Crystal  Space group  Case  measured  Theory  Remark  Result
rutile vanadium dioxide  P42/mnm, no. 136  (001) face, film thickness 7.0 Å  -  PBEsol  -  density of states within about 0.2 eV of the Fermi level 0.472 states/eV per atom; spin polarisation near the Fermi level 81.24 %; largest spin moment on one atom 0.916 μB
intermetallic Sr4Bi3  I-43d, no. 220  In_{Bi}, 16.7% In-doped  -  LDA  -  density of states within about 0.4 eV of the Fermi level 0.544 states/eV per atom
Ag2GeS3  Cmc21, no. 36  -  smallest direct gap = 2.13 eV (powder, UV-vis diffuse reflectance)  LDA  -  calculated smallest direct gap 0.460 eV
zirconium silicide Zr3Si2  P4/mbm, no. 127  (100) face, film thickness 7.1 Å  -  r²SCAN  -  work function 3.56 eV
Zr6CN3  R3, no. 146  V_{N}⁰ (site 1 of 3), pure-element reservoirs, 30-atom supercell  -  MACE-MPA-0 (machine-learned potential)  -  formation energy 3.64 eV
scandium indium nitride ScInN2  P4/mmm, no. 123  -  -  PET-MAD-S 1.6 (machine-learned potential)  -  shear modulus (Hill average) 125.4 GPa; Young's modulus (Hill average) 310.0 GPa; elastic constant C11 391.4 GPa; elastic constant C12 76.34 GPa; elastic constant C13 125.5 GPa; elastic constant C33 324.8 GPa
magnesium platinum silicide Mg2PtSi  P63/mmc, no. 194  Cu_{Pt}, substituted fraction x = 1/8  -  MACE-MPA-0 (machine-learned potential)  -  substitution energy 2.29 eV
MnPtSb  F-43m  (110) surface, 4.4 Å film  -  LDA  -  surface energy 1.42 J/m²
ZrSSe  P-6m2  -  -  PBE+D3(BJ)  -  lattice constant a 3.594 Å; lattice constant c 12.20 Å
CsCNS  -  (100) thin film, ~8 Å thick, outermost S replaced by Se  -  PBE+D3(BJ)  -  ionization energy 5.27 eV
alpha-cesium chloride  Pm-3m, no. 221  -  volume = 35.04 Å³/atom (diffraction)  PBE  -  volume 37.8 Å³ per atom
TiCo2Al  P4/mmm  (110) surface, 8.3 Å film  -  PBE  -  density of states within about 0.2 eV of the Fermi level 0.452 states/eV per atom
manganese zinc chloride MnZnCl4  C2/m, no. 12  2D sheet, 1 monolayer  -  B3LYP  -  largest spin moment on one atom 4.473 μB
fluorite-type platinum dialuminide  -  Ga_{Al}, substituted fraction x = 1/16  -  PBEsol  -  substitution energy 0.41 eV
intermetallic BaIrAgIn2  I4mm, no. 107  -  -  PBEsol  -  density of states within about 0.4 eV of the Fermi level 0.606 states/eV per atom
NbWS2Se2  P-6m2, no. 187  S_{Se}⁰, pure-element reservoirs, 24-atom supercell  -  PBEsol  doubtful: it includes the strain energy of another functional's geometry  formation energy -0.49 eV